First-principles data

When GeBi₄Te₇ in No. 164 (under 3 GPa pressure) is calculated with AM05, the calculated smallest direct gap is 0.314 eV. When GeBi4Te7 (P-3m1) at ambient pressure is measured, the band gap is 0.22 eV (0 K).

We ran hybrid DFT (HSE06) on zinc silicon nitride in No. 160 (under 10 GPa pressure) and found that its calculated smallest direct gap is 2.309 eV.

We ran DFT (LDA) on W₃MoSe₄Te₄ in No. 8 (+1.6% isotropic strain within the (100) plane) and found that its calculated smallest direct gap is 0.784 eV.

We ran HSE06@PBE on CdZnSSe in P3m1 and found that its calculated smallest direct gap is 1.412 eV. Experimentally, Cd0.5Zn0.5S0.5Se0.5 (wurtzite, P63mc) has a band gap of 2.43 eV (film, 300 K, optical transmission).